Computed values

ordered BaSe0.25Te0.75 [No. 65], +1.6% biaxial strain parallel to (001), zero out-of-plane strain by HSE06 → calculated min. direct gap 2.412 eV
P2S3 [P21/c] by HSE06+D3(BJ) → calculated min. direct gap 3.245 eV
F6 Ga1 Sb1 [No. 148], keeping the SbAlF6 lattice by r2SCAN → calculated min. direct gap 4.535 eV
potassium auride oxide [No. 221] by WC → calculated min. direct gap 0.580 eV
Na1 Sc1 Te2 [No. 113] by evGW@r²SCAN → calculated min. direct gap 2.227 eV
Sr3ZnO4 [Cmmm] by PBE0-1/3 → calculated min. direct gap 4.939 eV
Cd3 Se4 Sn1 [No. 121], +2% [100] uniaxial strain, lateral dimensions fixed by mBEEF → calculated min. direct gap 1.916 eV
As4 Li6 Lu1 Y1 [No. 12] by HISS → calculated min. direct gap 0.923 eV
Cd1 Mg2 Se1 Te2 [No. 119] by PBEsol → calculated min. direct gap 1.406 eV
Ga2 S2 Te1 [No. 109], uniaxially strained by +1.5% along [100] by HSE03 → calculated min. direct gap 2.913 eV
LaBiIn2O6 [Imm2] by SCAN → calculated min. direct gap 3.304 eV
CdZn3Se4 [P-4m2], +1.5% biaxial strain in the (110) plane, other dimensions held by PBEsol → calculated min. direct gap 0.812 eV [expt.: CdZn3Se4 (alloy, F-43m): band gap 2.46 eV (film, 15 K, photoluminescence)]
Au2 Ba1 O2 Se2 Sn1 [No. 5] by PBEsol → calculated min. direct gap 1.490 eV
ordered Mg0.4Cd0.4Hg0.2Te [No. 44] by r²SCAN+SOC → calculated min. direct gap 1.220 eV
Br1 Cs1 F2 [No. 58], at 6 GPa by HSE06 → calculated min. direct gap 5.116 eV
ordered Sn0.75Ge0.25S0.5Se1.5 [No. 156] by LDA (remark: doubtful: the gap is so narrow that the bands may be crossed or inverted) → calculated min. direct gap 0.399 eV